With PBE, we obtain for PbCdTe2(11-20) in R-3m (4.4 Å film) (remark: doubtful: it includes the strain energy of another functional's geometry) a surface formation energy of 0.09 J/m². With PBE, we obtain for a neutral vacant N site (site 1 of 2) in β-trigermanium tetranitride in P63/m (28-atom cell, N-rich) a formation enthalpy of 2.38 eV. Calculations on SnGeSi4 in Imm2 with HSE06@PBE yield a computed maximum gap around the Fermi energy of 0.977 eV and a computed E_LUMO − E_HOMO of 0.977 eV. Calculations on m-lithium zirconium oxide with PBE yield a ΔE_f of -2.77 eV atom⁻¹. Experiment gives it a formation enthalpy of -1762 kJ/mol, or -3.044 eV/atom (298 K, Kubaschewski's thermochemical tables). With optB88-vdW, we obtain for MgSiAsP in I212121 a hole effective mass (harmonic mean over directions) of 0.285 m₀ and an energy of mixing ΔE_mix (reference states: MgSiP2 and MgSiAs2, both in space group I-42d) of 6.297 meV atom⁻¹. Calculations on a sheet of W4Te5Se3 with LDA yield an average distance from each atom to its closest neighbor of 2.606 Å, a thickness d from the bottommost to the topmost atom of 4.210 Å, a cell length a of 6.706 Å, a b lattice parameter of 6.953 Å, a mean separation ⟨d⟩ between tellurium and its 3 closest neighbors of 2.750 Å and a mean separation ⟨d⟩ between selenium and its 3 closest neighbors of 2.542 Å. Calculations on a neutral Ga-on-In antisite in InGaAl2O6 in R3 (40-atom cell) with mBJ yield a computed maximum gap around the Fermi energy of 5.080 eV and a computed E_LUMO − E_HOMO of 5.080 eV. With PBEsol, we obtain for ordered Sr0.5Ca0.5F2(1 0 1) in P4/mmm (9.7 Å film) an average distance from each atom to its closest neighbor of 2.383 Å, a z_max − z_min of the slab's atomic positions of 8.093 Å and a shortest interatomic distance of 2.347 Å.